Simulation summary

Q: What does DFT (r2SCAN) give for TiNbO4 [I41md]?
A: The maximum local moment m_max is 0.38 μB, the volume magnetization μ0M is 0.17 T, the absolute spin polarisation at the Fermi level is 97 % and the lowest energy among non-FM spin configurations, referenced to FM is 13 meV per magnetic atom.

Task: estimate the r²SCAN+U result for Be15CrO16 [P-4m2].
Answer: maximum local moment m_max 2.73 μB, volume magnetization μ0M 0.00 T and lowest energy among non-FM spin configurations, referenced to FM -514 meV per magnetic atom

Task: estimate the r²SCAN+U result for Cd2Ni3TeO8 [P4332].
Answer: maximum local moment m_max 1.68 μB, volume magnetization μ0M 0.00 T and lowest energy among non-FM spin configurations, referenced to FM -1 meV per magnetic atom

Q: What does DFT (r2SCAN) give for Mn2FeB4 [Immm]?
A: The maximum local moment m_max is 2.50 μB, the volume magnetization μ0M is 1.49 T, the absolute spin polarisation at the Fermi level is 14 % and the lowest energy among non-FM spin configurations, referenced to FM is 76 meV per magnetic atom.

Q: What does r²SCAN+U give for CdMn7In16O32 [Cm]?
A: The maximum local moment m_max is 4.15 μB, the volume magnetization μ0M is 0.08 T and the lowest energy among non-FM spin configurations, referenced to FM is -9 meV per magnetic atom.

Task: estimate the DFT (r2SCAN) result for Ti2Co3Sn2 [R3m] (remark: the magnetic order is undecided).
Answer: maximum local moment m_max 1.38 μB, volume magnetization μ0M 0.00 T and absolute spin polarisation at the Fermi level 0.00 %

Q: What does DFT (r2SCAN) give for FeNi2 [I4/mmm]?
A: The maximum local moment m_max is 2.97 μB, the volume magnetization μ0M is 1.51 T, the absolute spin polarisation at the Fermi level is 54 % and the lowest energy among non-FM spin configurations, referenced to FM is 52 meV per magnetic atom.
Measurements on FeNi2 (alloy, Fm-3m) find a saturation moment per atom of 1.444 μB (2 K, SQUID).

Q: What does DFT (r2SCAN) give for CuNi3O6 [Cmmm]?
A: The maximum local moment m_max is 0.67 μB, the volume magnetization μ0M is 0.12 T and the absolute spin polarisation at the Fermi level is 67 %.

Task: estimate the DFT (r2SCAN) result for VZn5 [Cmmm].
Answer: maximum local moment m_max 1.94 μB, volume magnetization μ0M 0.00 T, absolute spin polarisation at the Fermi level 0.00 % and lowest energy among non-FM spin configurations, referenced to FM -102 meV per magnetic atom

Task: estimate the DFT (r2SCAN) result for Mn4Fe3Co8Al [Pm-3m].
Answer: maximum local moment m_max 3.05 μB, volume magnetization μ0M 2.00 T, absolute spin polarisation at the Fermi level 44 % and lowest energy among non-FM spin configurations, referenced to FM 63 meV per magnetic atom

Task: estimate the DFT (r2SCAN) result for Ac2MnO4 [P42/ncm].
Answer: maximum local moment m_max 3.95 μB, volume magnetization μ0M 0.00 T and lowest energy among non-FM spin configurations, referenced to FM -73 meV per magnetic atom

Q: What does r²SCAN+U give for BaBi2Co2O8 [R-3]?
A: The maximum local moment m_max is 2.60 μB, the volume magnetization μ0M is 0.00 T and the lowest energy among non-FM spin configurations, referenced to FM is -14 meV per magnetic atom.

Task: estimate the DFT (r2SCAN) result for FeSn2 [I4/mcm].
Answer: maximum local moment m_max 2.50 μB, volume magnetization μ0M 0.00 T, absolute spin polarisation at the Fermi level 0.00 % and lowest energy among non-FM spin configurations, referenced to FM -63 meV per magnetic atom
Measurements on FeSn2 (I4/mcm) find an ordered moment of 1.64 μB (C16 (CuAl2 type), for Fe, 5 K).

Q: What does r²SCAN+U give for ScMo2O6 [P21]?
A: The maximum local moment m_max is 1.05 μB and the volume magnetization μ0M is 0.00 T.

Task: estimate the DFT (r2SCAN) result for Tb2Fe12As7 [P-6] (remark: 4f moments left out).
Answer: maximum local moment m_max 3.11 μB, volume magnetization μ0M 0.00 T, absolute spin polarisation at the Fermi level 0.00 % and lowest energy among non-FM spin configurations, referenced to FM -41 meV per magnetic atom

Q: What does DFT (r2SCAN) give for MnBe4 [R-3m]?
A: The maximum local moment m_max is 2.38 μB, the volume magnetization μ0M is 0.00 T and the absolute spin polarisation at the Fermi level is 0.00 %.